compound; space group; experiment; functional; mean atomic volume [A^3/atom]
C15 HoRh2; -; volume 17.06 Å³/atom (diffraction); revPBE; 18.0
Rb2TeI6; Fm-3m; -; PBEsol; 42.4
wolframite-type MgWO4; P2/c; volume 11.00 Å³/atom (diffraction); PBE; 11.3
euclase (BeAlSiO4(OH)); -; volume 8.67 Å³/atom (diffraction); optB86b-vdW; 8.8
defect chalcopyrite HgGa2S4; -; volume 22.21 Å³/atom (diffraction); MS2; 22.9
tetragonal Ge2 Mn1 Na2 Se6; I4/mcm; volume 26.19 Å³/atom (153 K, diffraction); vdW-DF3-opt2; 25.6
scheelite-type BaMoO4; I41/a; volume 16.67 Å³/atom (298 K, diffraction); LDA; 15.7
α-GeTe; -; GeTe (Fm-3m): volume 26.81 Å³/atom (diffraction); optB86b-vdW; 27.4